crystal & space group & expt. & theory & remark & result \\
\hline
In5SnBi2SbTe & P1 & - & DFT (PBEsol) & - & ΔH_f -0.03 eV atom⁻¹ \\
α-GeTe & - & GeTe (Fm-3m): volume = 26.81 Å³/atom (diffraction) & r2SCAN meta-GGA & - & mean atomic volume 28.0 Å^3/atom \\
tetragonal Cs2SI4Br2 & I4/mmm & - & r2SCAN+D3(BJ)-ATM & doubtful & average high-frequency dielectric constant 5.535; polarization-averaged long-wavelength refractive index 2.353 \\
monoclinic KHBr2 & C2/c & - & DFT (PBEsol) & - & lowest q = 0 optical phonon frequency ν_opt (minus sign if imaginary) 20.18 cm-1; average high-frequency dielectric constant 2.693; polarization-averaged long-wavelength refractive index 1.641 \\